First-principles data

Rb3CrO(CO3)2 (Cmmm) by PBE+U => calculated Eg 1.72 eV
NiVReO7 (R3) by r2SCAN+U => calculated Eg 2.44 eV
YLu₃TeSe₅ (P1, no. 1) by HSE06 => calculated Eg 1.70 eV
Bi3AsO6 (R-3m) by r²SCAN => calculated Eg 2.62 eV
Sr₂PH (R3̄m, no. 166) by r²SCAN => calculated Eg 1.68 eV
Ir₃Os₃Th₂Si₄ (P6/mmm, no. 191) by r²SCAN => calculated Eg 0.00 eV
Ho₂CaS₄ (I4̄2d, no. 122), NM calculation by PBE (remark: 4f levels left out) => calculated Eg 2.20 eV
WGdSrKO₆ (F4̄3m, no. 216) by r²SCAN => calculated Eg 2.93 eV
In₂K₃Br₅ (I4/mmm, no. 139) by HSE06 => calculated Eg 2.27 eV
W₂CuLi₃O₈ (R3̄m, no. 166) by r²SCAN => calculated Eg 1.77 eV
Au₃KCs₂Sb₂ (R3̄m, no. 166) by r2SCAN+rVV10 => calculated Eg 1.42 eV
Eu₂LiNaF₆ (R3̄, no. 148) by r2SCAN+rVV10 => calculated Eg 1.15 eV
BiAgCa₂S₄ (P2₁/m, no. 11) by HSE06 => calculated Eg 1.92 eV
RuLiF₆ (P3̄1c, no. 163) by r²SCAN => calculated Eg 2.08 eV
TaYBa₂O₆ (R3̄, no. 148) by HSE06 => calculated Eg 5.13 eV [measured: TaYBa2O6 (Fm-3m): band gap = 4.6 eV (powder, diffuse reflectance)]
U₃O₈ (C2/m, no. 12) by r2SCAN+U => calculated Eg 1.35 eV [measured: U3O8 (Amm2): band gap = 1.89 eV (film, UV-vis spectroscopy)]